Within sX-LDA, CsAlS2 (C2/c) is found to have a calculated VBM–CBM gap of 3.84 eV.
Mg<sub>3</sub>CdO<sub>4</sub> (Pmmm, orthorhombic) was studied in r²SCAN-L, where its ΔE<sub>f</sub> equals -2.40 eV atom⁻¹.
HgPtCl<sub>6</sub> (C2/m, monoclinic) (+3% uniaxial strain along [001], other dimensions held) was studied in rVV10, where its min. optical phonon freq. at Γ (imag. as negative) equals 43.14 cm⁻¹.
La<sub>2</sub>CuZnN (P4/mmm, tetragonal) was studied in PET-OMat-S (machine-learned potential), where its bulk modulus K equals 75 GPa.
Within DFT-PBEsol, LaYInGa (P4mm, tetragonal) is found to have a Debye temperature derived from elastic moduli of 231.4 K.
scheelite-type YVO<sub>4</sub> was studied in r²SCAN+D3(BJ), where its mean electronic dielectric constant ε<sub>∞</sub> equals 4.617, its long-wavelength index of refraction (isotropic average) equals 2.149 and its birefringence Δn (n<sub>e</sub> − n<sub>o</sub>) equals -0.092. Experimentally, YVO4 (I41/amd) has a refractive index of 1.97 (at 800 nm). Experimentally, YVO4 (tetragonal, I41/amd) has a size of the birefringence of 0.23 (single crystal, at 589 nm).
SrPb3S4 (Cmmm) was studied in PET-OMat-S (machine-learned potential), where its ΔE<sub>f</sub> equals -0.95 eV atom⁻¹.
Zr<sub>2</sub>Ni<sub>2</sub>Sn (Cmmm, orthorhombic) was studied in DFT-r2SCAN, where its atomic volume equals 17.6 Å3/atom. As measured, Zr2Ni2Sn (P4/mbm) has a volume of 17.05 Å³/atom (diffraction).
H3S2 (P1) (at 1.5 GPa) was studied in HSE06+D3 (remark: without LO-TO splitting), where its highest Γ-point phonon frequency equals 2721 cm⁻¹.
Ba<sub>2</sub>CaS<sub>3</sub> (Immm, orthorhombic) was studied in DFT-r2SCAN (remark: doubtful), where its average electron effective mass equals 0.44 m₀.
Within DFT-HSE06, L12 Pt<sub>3</sub>Sn (Pm-3m, cubic) (-2% biaxial strain in the (001) plane) is found to have a mean density of states in a window of roughly ±0.2 eV centred on E<sub>F</sub> of 0.184 states/eV per atom, an average band velocity magnitude at E<sub>F</sub> of 4.443 10⁵ m/s, an E<sub>strained</sub> − E<sub>unstrained</sub> of 12.01 meV/atom and an avg. in-plane stress (+ = tension) of -5.612 GPa.
Within GAM, Sr2IrGa (R3m) is found to have a ΔE<sub>f</sub> of -0.15 eV atom⁻¹.